{"formula": "shorted capacitor of polar (Pca21) Hf0.5Zr0.5O2 (001) on Ti-ended TiN(111) and under RuAl(110)", "case": "8 cation planes thick, ordered alloy, rock-salt TiN and CsCl-type RuAl strained to fit the film, abrupt single-domain model, polarization counted from cubic fluorite", "xc": "r2SCAN+rVV10", "remark": "not checked against measurements; such voltages were far off in lab checks, mostly with the wrong sign", "internal bias voltage at zero displacement field (top minus bottom electron barrier height) [V]": 1.01}
{"formula": "4H-SiC", "sg": "P63mc", "case": "Ca on Si's site, 4H polytype, charge 0, spin 1, on the quasi-cubic site of Si, about Cs symmetry, nucleus: C with 3 Si at 1.84 to 1.86 Å and 1 Ca at 2.24 Å, with the most spin, mean of 2 alike", "xc": "PBEsol on HSE06 geometries", "isotropic HFCC for ¹³C [MHz]": 19.8, "¹³C anisotropic hyperfine parameter b (A∥ = a + 2b) [MHz]": 21.6, "local spin population from Voronoi analysis [electrons]": 0.459}
{"formula": "GaN", "case": "rhenium-for-gallium substitution (ReGa), charge +3, spin 1/2, about Cs symmetry, nucleus: Ga with 4 N at 1.91 to 2.05 Å, 3.28 Å from the atom with the most spin, mean of 4 alike", "xc": "DD-PBE0 on HSE06 geometries", "⁶⁹Ga quadrupole coupling constant [MHz]": 39.4, "local spin population from Voronoi analysis [electrons]": 0.012}
{"formula": "5-fold site on the ScF3(100) surface", "case": "reaction Sc(acnac)2* + F* + Hacnac(g) → Sc(acnac)3* + HF(g) (acnac = 4-iminopent-2-en-2-olate) at a top Sc atom (originally bonded to 5 F), 1.62 nm^2 surface supercell", "xc": "r2SCAN+rVV10", "remark": "not checked against measurements; a state may be metastable; crowded by its periodic images; includes a rearrangement of the surface", "reaction energy ΔE for taking up the ligand [eV]": 0.65}
{"formula": "zinc-blende GaP", "sg": "F-43m", "case": "Cd on Ga's site next to a vacancy of P, charge +2, atom: P with 3 Ga at 2.32 to 2.36 Å and 1 Cd at 2.45 Å, 2.4 Å from the defect", "xc": "r2SCAN ΔSCF", "remark": "such values missed their lab check, which had only other elements; one k-point can split like atoms by about 0.3 eV", "P 2p core-level shift (CLS) referenced to the ideal bulk crystal [eV]": 0.16, "P 2p initial-state CLS vs. defect-free bulk [eV]": 0.17, "final-state relaxation contribution to the P 2p BE shift from the perfect-lattice value [eV]": -0.01}
{"formula": "a 4-atom Nb cluster on graphene", "case": "lowest heaped or upright form", "xc": "r2SCAN+rVV10", "shortest Nb-Nb distance in the cluster [Å]": 2.54, "shortest interatomic distance to C in the surface [Å]": 2.40, "cluster charge by Bader (QTAIM) partitioning [e]": 1.42, "cluster-projected net spin moment, Hirshfeld scheme [μ_B]": 1.1, "adhesion energy from a single-point free-cluster reference at the supported geometry (positive if bound) [eV]": 3.05}
{"formula": "reaction Ti(N(CH3)2)3(Cp)* → Ti(N(CH3)2)2(Cp)* + N(CH3)2* on Si-terminated C54-TiSi2(111) precovered with 8.8 Cl per nm²", "case": "cell cross-section 1.82 nm^2", "xc": "r2SCAN+rVV10//rev-vdW-DF2", "remark": "the same calculation in rev-vdW-DF2 missed its lab check on clean surfaces' barriers; the surface itself rearranges; counts from the reactant's rearranged layer; the top may be too high, as its layer is in a higher form than the reactant's; may include a further rebuilding of the surface; it binds differently on the clean surface", "coverage-induced shift of the transition-state energy from its clean-surface value, both relative to the gas phase [eV]": 0.62}
{"formula": "alpha-quartz GeO2", "case": "nickel interstitial (Ni_i), minimum-energy geometry along the jump path", "xc": "r²SCAN", "remark": "a rival form or path lies close; the supercell may bias an open shell's anisotropy; not checked against measurements", "lowest eigenvalue of the elastic dipole tensor in charge state +2, with the Fermi level at the VBM (positive for lattice expansion) [eV]": -0.9, "intermediate principal value of the elastic dipole tensor (positive = expansive) for charge state +2, Fermi level at the VBM [eV]": 1.0, "largest principal value of the elastic dipole tensor in charge state +2 with the Fermi level at the VBM (positive for lattice expansion) [eV]": 3.8}
{"formula": "O_i near the Al2O3/Al0.25Ga0.75N(0001) interface", "case": "0.5 Å into the Al0.25Ga0.75N from interface 1, the Ga face, (0001), of Al0.25Ga0.75N against Al2O3, bonded to 1 Al + 3 Ga at charge +2, bonded to 1 Al + 2 Ga at charge -2", "xc": "r²SCAN", "remark": "one site in one model; a metastable level in HSE06; includes a wider rearrangement of the stack; the defect moves or rebonds away from this site; its depth differs with its charge; the same calculation in HSE06 missed its lab check", "E(-1/-2) − EV, with EV of Al0.25Ga0.75N [eV]": 2.43}
{"formula": "antipolar orthorhombic (Pbca) HfO2 with Er on 6.25% of the cation sites and compensating vacancies on 1.56% of the O sites", "case": "clamped to the polar phase's (001) plane at +2% biaxial strain, in its own lowest orientation, one quasi-random Hf30Er2O63 cell", "xc": "HSE06 on r2SCAN+rVV10 geometries", "remark": "not checked against measurements; 4f levels left out", "calculated band-gap energy (counting any defect levels) [eV]": 5.44}
{"formula": "amorphous Ga-Zn-O with Ga:Zn = 1:2", "case": "Zn atom (bonded to 4 O at 1.92 to 2.10 Å) (the lower in coupling of 2 such), melt-quench model no. 6, without defects", "xc": "r²SCAN", "remark": "such values missed their lab check; a learned potential made the glass", "QCC C_Q for Zn-67 [MHz]": -12.2, "ηQ": 0.82}
{"formula": "fluorinated (-111)-oriented slab of monoclinic HfO2 with 18.3 × 10¹⁴ fluorine atoms per cm²", "case": "reaction Hf(Me2amd)2* + 2 F* → Hf vacancy + HfF2(Me2amd)2(g) (Me2amd = N,N'-dimethylacetamidinate) at a top Hf atom (originally bonded to 6 F; already out on the surface, 6.3 Å from its lattice site), restructured surface, 1.31 nm² supercell", "xc": "RPBE//r2SCAN+rVV10", "remark": "not checked against measurements; includes a rearrangement of the surface; the surface has many rebuilt forms, and lower ones may exist; the surface is metastable, as it has a lower form", "E_des(etch product) [eV]": 0.66}
{"formula": "NbAs", "sg": "I41md", "case": "suspended (112)-oriented film, 1.13 nm in thickness,, asymmetric slab of 10 atomic layers, ordered O adlayer (3.2 atoms/nm²) on the Nb-terminated top surface", "xc": "r²SCAN", "remark": "magnetic here, unlike the bulk, perhaps spuriously; functionals differ widely on its moments", "maximum atomic magnetic moment [μ_B]": 0.73, "minimum atomic magnetic moment m_min (negative when opposite to the largest moment) [μ_B]": -0.03, "sum of local magnetic moments per 21-atom cell [μ_B]": 1.60}
{"formula": "interstitial Cl near the interface of HfO2/SiO2 on Si(001) (model 2)", "case": "1.7 Å into the amorphous SiO2 from interface 4, the lower (001) face of Si against SiO2, bonded to 1 Si at charge +1, bonded to 1 Hf + 1 Si at charge -1, Fermi level at the VBM of Si, against Cl2 molecules", "xc": "r²SCAN", "remark": "one site in one model; its rebonding leaves an atom further out short of a bond; not converged with the cell's size; not checked against measurements", "formation energy for a defect charge of +1 [eV]": -1.01}
{"formula": "γ-InSe", "case": "nickel interstitial (Ni_i)", "xc": "r2SCAN+rVV10 with HSE06 band edges", "remark": "a lower state may be missing", "no-phonon line energy for electron trapping by the defect in charge state +1 [eV]": 0.81, "relaxation energy E_rel (electron capture, initial charge +1) [eV]": 0.13, "PL FWHM (300 K, electron capture, initial charge +1) [eV]": 0.19}
{"formula": "aqueous cleavage of the Si-N bond of Si(OSi(OH)3)(OH)2-NHSiH3 (a cluster model of nitride with silica on it) by H3PO4 with H3O⁺", "case": "with 3 extra water molecules treated explicitly, 1 mol L⁻¹ preassembled etchant, via an associative pathway", "xc": "ωB97M-V/SMD//B3LYP-D4", "remark": "this method missed its lab check; ωB97M-V's Si-N barriers are far below those from measured etch rates", "largest free energy barrier at 25 °C measured from the reactants or any preceding minimum [kJ/mol]": 26.0, "log10 of the per-bond transition state theory rate in s⁻¹ at 25 °C with 1 M preformed etchant complex": 8.2}
{"formula": "the intermediate in the aqueous cleavage of the Si-N bond of Si(OSi(OH)3)(OH)2-NHSiH3 (a cluster model of nitride with silica on it) by H3PO4 with H3O⁺", "case": "3 further explicit waters, etchant at 1 mol/L, its parts already together, associative path; at this point: adduct", "xc": "B3LYP-D4/C-PCM", "r(Si–N_leaving) [Å]": 1.988}
{"formula": "the reaction AlCl3* → AlCl2* + Cl* on Al/Ir-terminated IrAl(110) precovered with 7.8 Cl per nm²", "case": "1.02 nm² cell", "xc": "r2SCAN+rVV10//rev-vdW-DF2", "remark": "the same calculation in rev-vdW-DF2 missed its lab check on clean surfaces' barriers; the layer rearranges into a higher form than its reference, and a lower one may exist; only an estimate, as no saddle converged", "transition-state energy relative to the gas-phase reactant [eV]": 0.95}
{"formula": "reaction Mo(PhMe)2* → Mo(cyclo[C(CH2)CHCHCHCHCH])(PhMe)* + H* on Mo(110)", "xc": "harmonic transition-state theory on rev-vdW-DF2", "remark": "this method missed its lab check on barriers; an adsorbate's ring lies on the surface, and has nearly left its metal", "base-10 logarithm of the per-site reverse rate constant in s⁻¹ at 300 °C and unit coverages": -21.1}
{"formula": "substitutional Zr on the Si site near the interface of orthorhombic Hf0.5Zr0.5O2(100) on amorphous SiO2", "case": "1.1 Å from interface 1 in a-SiO2, coordinated by 4 O", "xc": "HISS", "remark": "one site in one model; a metastable level in HSE06; the same calculation in HSE06 missed its lab check", "(+1/0) charge transition level above the VBM of orthorhombic Hf0.5Zr0.5O2 [eV]": 1.29}
{"formula": "hydroxylated monoclinic ZrO2(001), with 7.5 bridging OH per nm²", "case": "reaction O-H* + Ta(NMe2)5 → O-Ta(NMe2)4* + HNMe2 (first ligand exchange), 1.07 nm² cell", "xc": "HSE06-D3(BJ)//r2SCAN+rVV10", "remark": "r2SCAN+rVV10 missed its lab check on barriers; the path ends above the lowest product, and the step's own rise may be far lower", "overall activation energy, largest rise from any state to a later one, with desorption included [eV]": 0.90}
{"formula": "HCOOH* dissociating to HCO* + OH* on Ru(10-15) carrying 1.8 preadsorbed ethylbenzene per square nanometre", "case": "1.69 nm² cell, PhEt: ethylbenzene", "xc": "optB88-vdW//rev-vdW-DF2", "remark": "the same calculation in rev-vdW-DF2 missed its lab check on clean surfaces' barriers; any barrier to entering the layer is left out", "transition-state energy relative to the gas-phase reactant [eV]": -1.03}
{"formula": "hafnon (HfSiO4)", "case": "fluorine-yttrium pair (FO–YHf), charge +1, spin 1/2, about Cs symmetry, nucleus: O with 1 Si at 1.61 Å, 1 Y at 2.20 Å and 1 Hf at 2.23 Å, 2.98 Å from the atom with the most spin, mean of 2 alike", "xc": "r2SCAN on HSE06 geometries", "remark": "in a test radical the isotropic part was over 25% off the all-electron value", "¹⁷O A_iso [MHz]": -4.80, "uniaxial hyperfine constant b of the oxygen-17 nucleus (A∥ = a + 2b) [MHz]": -6.16}
{"formula": "one-layer MoS2 bearing 1.4 added F atoms per nm²", "case": "recoil ejection of SF2 from the surface, recoil group: whole SF2, direction: outward normal, S-Mo bonds to surface: 3, depth of group's S below highest atom: 1.35 Å, cell: 1.40 nm², temperature: 0 K", "xc": "r2SCAN+rVV10 on r2SCAN geometries", "remark": "not checked against measurements", "frozen-fragment dissociation energy for loss of neutral SF2 [eV]": 3.18}
{"formula": "amorphous indium gallium zinc oxide with an atomic ratio of In:Ga:Zn = 5:1:3", "case": "Zn atom (neighbours O at 1.93, 1.94 and 1.96 Å; H at 1.70 Å; nearest metal In at 2.96 Å; 1.7 Å from the defect) at interstitial H (charge -1; as H on metal; nearest metals Zn at 1.7 Å, In at 1.9 Å, Zn at 2.5 Å, Ga at 2.9 Å and In at 3.2 Å)", "xc": "r²SCAN", "remark": "such values missed their lab check; a learned potential made the glass; usually not the lowest form at this charge", "QCC C_Q for Zn-67 [MHz]": 19.1, "ηQ": 0.32}
{"formula": "GaAs", "case": "nitrogen-tin pair (NAs–SnGa), most stable geometry for each charge state", "xc": "DD-r2SCAN", "remark": "the pair may not be bound", "ΔV_rel (q = +1, EF = EV) [Å³]": -16.5, "V_rel (q = +1, EF = CBM) [Å³]": 1.7, "dE_f/dε_∥ ((001) biaxial strain, tension positive, charge state +1, EF = E_VBM) [meV/%]": 88, "strain derivative of the defect formation energy for uniaxial stress along [110] (tensile strain positive), charge state +1, EF at the VBM, minimum over defect orientations [meV/%]": 41, "maximum strain derivative of the defect formation energy over orientations, uniaxial tension along [110], charge state +1, Fermi level at the VBM [meV/%]": 46}
{"formula": "monoclinic CoGe", "xc": "r²SCAN", "lattice constant a [Å]": 11.6072, "unit-cell parameter b [Å]": 3.7146, "c-axis length [Å]": 4.8719, "expt.": "a = 11.65, b = 3.807, c = 4.945 Å (on the paper's own axes)"}
{"formula": "a Si dangling bond (backed by three O) with P in place of the Si near the interface of SiO2 on Si0.75Ge0.25(001) strained to Si", "case": "3.6 Å into the amorphous SiO2 from interface 2", "xc": "HSE", "remark": "one site in one model; not checked against measurements", "passivation reaction energy (negative if exothermic) exchanging atoms with black P and Si (Fermi level at mid-gap of Si0.75Ge0.25) [eV]": 0.85}
{"formula": "gas-phase dissociative ionization e⁻ + V(NMe2)2 → V(NMe2) + NMe2⁺ (rearranged) + 2 e⁻", "xc": "PBE0-D3(BJ)//ωB97X-D3(BJ)", "remark": "not checked against measurements", "thermochemical threshold Eth(0 K) [eV]": 8.96}
{"formula": "perovskite BaTiO3:(Bi,K) with 1 Bi and 1 K on the Ba sublattice, 8 formula units", "case": "most stable configuration found, fully relaxed cell, monoclinic Cm, pseudocubic a ≤ b ≤ c, monodomain, constant strain, T = 0 K", "xc": "r2SCAN+rVV10 with PBEsol's Born charges and ε∞", "remark": "this method missed its lab check; functionals give different space groups; the cell is polar, so this may be a frozen ferroelectric's response", "b-axis relative permittivity between −1 and +1 MV/cm": 134, "induced dipole moment per unit volume along b at 1 MV/cm (dielectrically stiffer sense) [μC/cm2]": 10.28, "dielectric energy density at 1 MV/cm applied in the less easily polarised sense of the b axis [J/cm³]": 3.93, "induced dipole moment per unit volume at 1 MV/cm along the dielectrically softer sense of b [μC/cm2]": 13.28, "charged energy density for a b-axis field of 1 MV/cm with the dielectrically softer polarity [J/cm³]": 4.21}
{"formula": "antipolar orthorhombic (Pbca) Hf0.5Zr0.5O2 with Y on 6.25% of the cation sites and Ta on 6.25% of the cation sites", "case": "clamped to the polar phase's (001) plane at 0% biaxial strain, in its own lowest orientation, one quasi-random Hf14Zr14Y2Ta2O64 cell", "xc": "r2SCAN+rVV10", "V/N_cation [Å³]": 33.35, "mean in-plane stress (tensile positive) [GPa]": -0.5}
{"formula": "Si", "case": "zinc-cobalt pair (Zn_Si–Co_i), spin magnetic moments of 0 and 1 μB in charge states +1 and 0, respectively", "xc": "HSE", "remark": "may be a broken-symmetry spin state; the spin is unsure; such values missed their lab check", "ΔE_rel at q = +1, initial geometry q = 0 [eV]": 0.10, "S (q = +1, from the q = 0 geometry)": 5.0, "effective phonon energy at charge +1, +1/0 configuration coordinate [meV]": 20, "ΔE_rel at q = 0, initial geometry q = +1 [eV]": 0.12, "S (q = 0, from the q = +1 geometry)": 5.3, "effective phonon energy at charge 0, +1/0 configuration coordinate [meV]": 22}